Simulation summary

According to r2SCAN+D3(BJ), HfZrH4S4 (C2/m) has a shear modulus (Hill average) of 13.96 GPa, a Young's modulus (Hill average) of 33.62 GPa and a Poisson's ratio (Hill average) of 0.204.

At the SevenNet-l3i5 (machine-learned potential) level, normal spinel magnesium aluminate shows a shear modulus (Hill average) of 94.60 GPa, a Young's modulus (Hill average) of 241.9 GPa, an elastic constant C11 of 256.4 GPa, an elastic constant C12 of 145.2 GPa, an elastic constant C44 of 135.1 GPa and a Poisson's ratio (Hill average) of 0.279. When MgAl2O4 (Fd-3m) is measured, the shear modulus is 108.5 GPa (spinel, 298 K), the Young's modulus is 238 GPa (spinel, ceramic, 298 K), the C11 is 282 GPa (spinel, single crystal, 298 K, adiabatic), the C12 is 153 GPa (spinel, single crystal, 298 K), the C44 is 154.8 GPa (spinel, single crystal, MHz ultrasonics) and the Poisson's ratio is 0.28 (300 K, isotropic, derived from measured elastic moduli).

According to PET-OMat-S (machine-learned potential), TaSn2 (I4/mcm) has a shear modulus (Hill average) of 50.48 GPa, a Young's modulus (Hill average) of 127.4 GPa, an elastic constant C11 of 165.4 GPa, an elastic constant C12 of 40.75 GPa, an elastic constant C13 of 53.71 GPa and an elastic constant C33 of 177.8 GPa.

According to MACE-MPA-0 (machine-learned potential), CoAsTe (P2_13) has a shear modulus (Hill average) of 71.67 GPa, a Young's modulus (Hill average) of 176.7 GPa, an elastic constant C11 of 219.7 GPa, an elastic constant C12 of 55.40 GPa, an elastic constant C44 of 65.42 GPa and a Poisson's ratio (Hill average) of 0.233.

According to MACE-MPA-0 (machine-learned potential), Mg3Ag2Ga9 (C2/m) has a shear modulus (Hill average) of 9.27 GPa, a Young's modulus (Hill average) of 26.20 GPa, a Poisson's ratio (Hill average) of 0.414, a longitudinal speed of sound in a polycrystal of 3.302 km/s, a transverse speed of sound in a polycrystal of 1.266 km/s and an elastic Debye temperature of 160.8 K.

According to PET-MAD-S 1.6 (machine-learned potential), Cu8In (Immm) has a shear modulus (Hill average) of 48.68 GPa, a Young's modulus (Hill average) of 128.9 GPa, a highest zone-centre vibration of the computed cell of 219.5 cm⁻¹, a Poisson's ratio (Hill average) of 0.324, a longitudinal speed of sound in a polycrystal of 4.516 km/s and a transverse speed of sound in a polycrystal of 2.305 km/s.

At the MACE-MPA-0 (machine-learned potential) level, Hf3Nb3CoSb2 (P-62m) shows a shear modulus (Hill average) of 55.07 GPa, a Young's modulus (Hill average) of 148.8 GPa, an elastic constant C11 of 217.6 GPa, an elastic constant C12 of 136.4 GPa, an elastic constant C13 of 134.3 GPa and an elastic constant C33 of 250.4 GPa.

According to MACE-MPA-0 (machine-learned potential), IrRhAl4 (C2/m) has a shear modulus (Hill average) of 82.41 GPa, a Young's modulus (Hill average) of 213.8 GPa, a Poisson's ratio (Hill average) of 0.297, a longitudinal speed of sound in a polycrystal of 6.029 km/s, a transverse speed of sound in a polycrystal of 3.240 km/s and an elastic Debye temperature of 444.7 K.

According to PET-MAD-S 1.6 (machine-learned potential), TiTaMoIr (F-43m) has a shear modulus (Hill average) of 94.29 GPa, a Young's modulus (Hill average) of 245.4 GPa, an elastic constant C11 of 335.0 GPa, an elastic constant C12 of 141.2 GPa, an elastic constant C44 of 92.58 GPa and a Poisson's ratio (Hill average) of 0.301.

According to HSE06, Mg4HgSeTe4 (Imm2) has a shear modulus (Hill average) of 14.19 GPa, a Young's modulus (Hill average) of 37.99 GPa, a Poisson's ratio (Hill average) of 0.338, a longitudinal speed of sound in a polycrystal of 3.586 km/s, a transverse speed of sound in a polycrystal of 1.773 km/s and an elastic Debye temperature of 185.4 K.

According to PET-OMAD-S (machine-learned potential), LaSnSe (I4/mmm) has a shear modulus (Hill average) of 27.49 GPa, a Young's modulus (Hill average) of 70.45 GPa, an elastic constant C11 of 109.8 GPa, an elastic constant C12 of 56.47 GPa, an elastic constant C13 of 25.34 GPa and an elastic constant C33 of 71.94 GPa.

According to PET-MAD-S 1.6 (machine-learned potential), MgZnAg4Si2S8 (Amm2) has a shear modulus (Hill average) of 18.95 GPa, a Young's modulus (Hill average) of 51.54 GPa, a highest zone-centre vibration of the computed cell of 501.0 cm⁻¹, an energy of mixing from MgAg2SiS4 and ZnAg2SiS4 in the I-42m structure of 2.623 meV/atom, a Poisson's ratio (Hill average) of 0.360 and a longitudinal speed of sound in a polycrystal of 4.605 km/s.

According to PBEsol, Ba2Sr3Ca (Amm2) has a shear modulus (Hill average) of 5.86 GPa, a Young's modulus (Hill average) of 14.98 GPa, a highest zone-centre vibration of the computed cell of 106.3 cm⁻¹, an energy of mixing from Ba5Ca and Sr5Ca in the P-62m structure of 6.313 meV/atom, a Poisson's ratio (Hill average) of 0.278 and a longitudinal speed of sound in a polycrystal of 2.491 km/s.

At the PET-MAD-S 1.6 (machine-learned potential) level, Ta3W (P4/mmm) shows a shear modulus (Hill average) of 43.36 GPa, a Young's modulus (Hill average) of 119.2 GPa, an energy of mixing from W and Ta in the Im-3m structure of -32.91 meV/atom, a Poisson's ratio (Hill average) of 0.374, a longitudinal speed of sound in a polycrystal of 3.534 km/s and a transverse speed of sound in a polycrystal of 1.583 km/s.

According to PET-OMat-S (machine-learned potential), Y8Ge5Sn (I-4) has a shear modulus (Hill average) of 37.34 GPa, a Young's modulus (Hill average) of 93.52 GPa, an elastic constant C11 of 132.5 GPa, an elastic constant C12 of 25.58 GPa, an elastic constant C13 of 28.05 GPa and an elastic constant C33 of 138.5 GPa.

According to PET-OMat-S (machine-learned potential), Ti4FeNi (Cmmm) has a shear modulus (Hill average) of 58.01 GPa, a Young's modulus (Hill average) of 152.8 GPa, a Poisson's ratio (Hill average) of 0.317, a longitudinal speed of sound in a polycrystal of 6.058 km/s, a transverse speed of sound in a polycrystal of 3.138 km/s and an elastic Debye temperature of 430.1 K.

According to EAM (force field), Ta2W2Mo (R-3m) has a shear modulus (Hill average) of 109.7 GPa, a Young's modulus (Hill average) of 287.0 GPa, an elastic constant C11 of 402.4 GPa, an elastic constant C12 of 179.3 GPa, an elastic constant C13 of 169.1 GPa and an elastic constant C33 of 406.1 GPa.

According to MACE-MPA-0+D3(BJ) (machine-learned potential), MgCd2HgTe4 (P3m1) has a shear modulus (Hill average) of 11.05 GPa, a Young's modulus (Hill average) of 30.23 GPa, an elastic constant C11 of 54.51 GPa, an elastic constant C12 of 34.65 GPa, an elastic constant C13 of 25.36 GPa and an elastic constant C33 of 63.51 GPa.

At the PET-OMat-S (machine-learned potential) level, InGa3P3As (Pm) shows a shear modulus (Hill average) of 39.94 GPa, a Young's modulus (Hill average) of 99.92 GPa, a Poisson's ratio (Hill average) of 0.251, a Vickers hardness (empirical estimate) of 6.030 GPa, a longitudinal speed of sound in a polycrystal of 5.194 km/s and a transverse speed of sound in a polycrystal of 2.995 km/s.

According to EAM (force field), Zr8Au (I4/mmm) has a shear modulus (Hill average) of 25.12 GPa, a Young's modulus (Hill average) of 69.28 GPa, an elastic constant C11 of 141.1 GPa, an elastic constant C12 of 57.56 GPa, an elastic constant C13 of 88.12 GPa and an elastic constant C33 of 109.0 GPa.

At the MACE-MPA-0 (machine-learned potential) level, ZrNi6Si6 (P6/mmm) shows a shear modulus (Hill average) of 107.5 GPa, a Young's modulus (Hill average) of 269.5 GPa, an elastic constant C11 of 293.8 GPa, an elastic constant C12 of 105.2 GPa, an elastic constant C13 of 88.38 GPa and an elastic constant C33 of 535.7 GPa.

According to PET-OMat-S (machine-learned potential), HfZr3Ti4Ge4 (Amm2) has a shear modulus (Hill average) of 60.33 GPa, a Young's modulus (Hill average) of 155.6 GPa, a highest zone-centre vibration of the computed cell of 304.2 cm⁻¹, an energy of mixing from HfTiGe and ZrTiGe in the I4/mmm structure of 0.738 meV/atom, a Poisson's ratio (Hill average) of 0.289 and a longitudinal speed of sound in a polycrystal of 5.332 km/s.

According to r2SCAN, Y2Au2SiGe (Cm) has a shear modulus (Hill average) of 43.77 GPa, a Young's modulus (Hill average) of 113.9 GPa, an energy of mixing from YAuSi and YAuGe in the P63mc structure of 3.893 meV/atom, a Poisson's ratio (Hill average) of 0.301, a longitudinal speed of sound in a polycrystal of 4.144 km/s and a transverse speed of sound in a polycrystal of 2.210 km/s.

At the PET-OMat-S (machine-learned potential) level, Ba2PtAs2 (C2/m) shows a shear modulus (Hill average) of 22.08 GPa, a Young's modulus (Hill average) of 57.26 GPa, a Poisson's ratio (Hill average) of 0.297, a longitudinal speed of sound in a polycrystal of 3.318 km/s, a transverse speed of sound in a polycrystal of 1.784 km/s and an elastic Debye temperature of 191.6 K.

At the SevenNet-l3i5 (machine-learned potential) level, Co7Ag5Cu2 (P3m1) shows a shear modulus (Hill average) of 40.40 GPa, a Young's modulus (Hill average) of 110.7 GPa, an elastic constant C11 of 216.8 GPa, an elastic constant C12 of 140.9 GPa, an elastic constant C13 of 87.31 GPa and an elastic constant C33 of 219.0 GPa.

According to MACE-MPA-0 (machine-learned potential), Sn5Te6 (C2/m) has a shear modulus (Hill average) of 15.72 GPa, a Young's modulus (Hill average) of 39.21 GPa, a Poisson's ratio (Hill average) of 0.247, a longitudinal speed of sound in a polycrystal of 2.755 km/s, a transverse speed of sound in a polycrystal of 1.597 km/s and an elastic Debye temperature of 164.1 K.

At the GFN1-xTB (tight binding) level, Ga5NP4 (I-4) shows a shear modulus (Hill average) of 40.44 GPa, a Young's modulus (Hill average) of 102.0 GPa, an elastic constant C11 of 117.7 GPa, an elastic constant C12 of 43.88 GPa, an elastic constant C13 of 52.53 GPa and an elastic constant C33 of 108.4 GPa.

At the SevenNet-l3i5 (machine-learned potential) level, Zn6SnO8 (Fm-3m) shows a shear modulus (Hill average) of 48.97 GPa, a Young's modulus (Hill average) of 131.5 GPa, an elastic constant C11 of 181.1 GPa, an elastic constant C12 of 117.7 GPa, an elastic constant C44 of 65.53 GPa and a highest zone-centre vibration of the computed cell of 543.5 cm⁻¹.

According to PET-OMAD-S (machine-learned potential), K4Cu2SbBi (Amm2) has a shear modulus (Hill average) of 9.10 GPa, a Young's modulus (Hill average) of 23.25 GPa, a Poisson's ratio (Hill average) of 0.278, a longitudinal speed of sound in a polycrystal of 2.731 km/s, a transverse speed of sound in a polycrystal of 1.514 km/s and an elastic Debye temperature of 157.9 K.

At the PET-OMAD-S (machine-learned potential) level, Hf2TaNb3W2Si4 (Pm) shows a shear modulus (Hill average) of 82.52 GPa, a Young's modulus (Hill average) of 214.0 GPa, a highest zone-centre vibration of the computed cell of 385.6 cm⁻¹, an energy of mixing from HfTa2WSi2 and HfNb2WSi2 in the Fmm2 structure of 0.008 meV/atom, a Poisson's ratio (Hill average) of 0.297 and a longitudinal speed of sound in a polycrystal of 5.045 km/s.

According to PET-OMat-S (machine-learned potential), CsKSiH6 (F-43m) has a shear modulus (Hill average) of 7.55 GPa, a Young's modulus (Hill average) of 19.37 GPa, an elastic constant C11 of 26.10 GPa, an elastic constant C12 of 9.17 GPa, an elastic constant C44 of 7.00 GPa and a Poisson's ratio (Hill average) of 0.282.

At the PBEsol+D3 level, Cs2InBr5 (P4/mmm) shows a shear modulus (Hill average) of 6.83 GPa, a Young's modulus (Hill average) of 17.85 GPa, an elastic constant C11 of 29.95 GPa, an elastic constant C12 of 3.06 GPa, an elastic constant C13 of 7.56 GPa and an elastic constant C33 of 48.28 GPa.